DFT results

Experimentally, Mo (Im-3m) has a volume of 15.59 Å³/atom (diffraction). Calculations on bcc molybdenum with LDA yield a V/N of 15.2 Å3/atom. With PET-OMat-S (machine-learned potential), we obtain for CsTlClI (P4mm) a V/N of 48.4 Å3/atom. Calculations on PdCo2S4 (Fd-3m) with r2SCAN yield a V/N of 15.5 Å3/atom. With PBEsol, we obtain for Zr2NbWC4 (P-1) a V/N of 11.5 Å3/atom. Calculations on Bi4Te5Se (R3m) with r2SCAN+D3(BJ) yield a V/N of 34.0 Å3/atom. With PBE, we obtain for In3Ga2AsSb4 (R3m) a V/N of 32.5 Å3/atom. Calculations on GaAl3As4 (Amm2) with PET-OMat-S (machine-learned potential) yield a V/N of 23.6 Å3/atom. With LDA, we obtain for SnSiO4 (Cmmm) a V/N of 9.7 Å3/atom. Calculations on PrYH6 (P4/mmm) with PBEsol+U yield a V/N of 9.1 Å3/atom. Experiment gives SiC (P63mc) a volume of 10.34 Å³/atom (diffraction). With LDA, we obtain for 2H-SiC (P63mc) a V/N of 10.1 Å3/atom. Calculations on SnSi3 (Pmma) with revPBE yield a V/N of 24.2 Å3/atom. Calculations on In3Ga2P3As2 (R3m) with MACE-MPA-0 (machine-learned potential) yield a V/N of 25.6 Å3/atom. Calculations on TiSn3S4Se4 (C2/m) with PBEsol yield a V/N of 23.9 Å3/atom. Experimentally, CdAl2Se4 (I-4) has a volume of 25.20 Å³/atom (diffraction). With r2SCAN, we obtain for defect chalcopyrite cadmium aluminum selenide a V/N of 26.1 Å3/atom. Measurements on ScAlO3 (Pnma) find a volume of 9.30 Å³/atom (293 K, diffraction). Calculations on scandium orthoaluminate (ScAlO3) (Cm) with SevenNet-l3i5 (machine-learned potential) yield a V/N of 11.0 Å3/atom. With SevenNet-l3i5+D3(BJ) (machine-learned potential), we obtain for BaYbPBr (R3m) a V/N of 30.1 Å3/atom. With PET-OMAD-S+D3(BJ) (machine-learned potential), we obtain for sodium tetrachlorobismuthate (NaBiCl4) (C2/m) a V/N of 26.2 Å3/atom. In experiments on SiO2 (P3221), the volume is 12.57 Å³/atom (diffraction). Calculations on silicon dioxide (SiO2) (R32) with MACE-MPA-0 (machine-learned potential) yield a V/N of 16.4 Å3/atom. When Al (Fm-3m) is measured, the volume is 16.60 Å³/atom (diffraction). With PBEsol, we obtain for Al (Fm-3m) a V/N of 16.2 Å3/atom. Calculations on Pb3C2Ge (P3m1) with r2SCAN yield a V/N of 22.9 Å3/atom. As measured, VN (Fm-3m) has a volume of 8.82 Å³/atom (293 K, diffraction). With r2SCAN, we obtain for vanadium mononitride (VN) (Fm-3m) a V/N of 8.6 Å3/atom. With PET-OMat-S (machine-learned potential), we obtain for RuCuAl4 (I422) a V/N of 15.7 Å3/atom. Calculations on CdZnSSe (P3m1) with Stillinger-Weber (force field) yield a V/N of 23.6 Å3/atom. Measurements on CsHgF3 (Pm-3m) find a volume of 19.09 Å³/atom (diffraction). Calculations on cubic perovskite CsHgF3 (Pm-3m) with PET-MAD-S 1.6 (machine-learned potential) yield a V/N of 19.3 Å3/atom.